{"formula": "LaTlSe4", "sg": "P4/nbm, tetragonal", "xc": "r2SCAN meta-GGA", "mean atomic volume [Å^3/atom]": 29.1}
{"formula": "LaTe2O5Cl", "sg": "P-1, triclinic", "xc": "r2SCAN+rVV10", "mean atomic volume [Å^3/atom]": 17.7}
{"formula": "CoYSi2", "sg": "Cmcm, orthorhombic", "xc": "r2SCAN meta-GGA", "mean atomic volume [Å^3/atom]": 16.1}
{"formula": "SbSeI", "sg": "Pnma", "xc": "r2SCAN+D4", "mean atomic volume [Å^3/atom]": 32.5, "lab value": "volume = 31.15 Å³/atom (diffraction)"}
{"formula": "GaAgMg2", "sg": "Fm-3m, cubic", "xc": "r2SCAN meta-GGA", "mean atomic volume [Å^3/atom]": 18.3}
{"formula": "K2NiF6", "sg": "Fm-3m", "xc": "HSE06 hybrid DFT", "mean atomic volume [Å^3/atom]": 15.4}
{"formula": "Be2LiBS4", "sg": "Pc, monoclinic", "xc": "r2SCAN meta-GGA", "mean atomic volume [Å^3/atom]": 14.6}
{"formula": "InPb2Cl5", "sg": "I4/mcm, tetragonal", "xc": "r2SCAN+rVV10", "mean atomic volume [Å^3/atom]": 26.9}
{"formula": "Ga2CdGe2Te2Cl2", "sg": "P-3m1, trigonal", "xc": "r2SCAN+D4", "mean atomic volume [Å^3/atom]": 27.1}
{"formula": "PbSr2N", "sg": "Cmcm, orthorhombic", "xc": "rev-vdW-DF2", "mean atomic volume [Å^3/atom]": 26.1}
{"formula": "TlCu3Te3", "sg": "Immm", "xc": "r2SCAN+rVV10", "mean atomic volume [Å^3/atom]": 25.2}
{"formula": "Cd4CsAs3", "sg": "P4/mmm, tetragonal", "xc": "r2SCAN+rVV10", "mean atomic volume [Å^3/atom]": 27.3, "lab value": "volume = 27.29 Å³/atom (200 K, diffraction)"}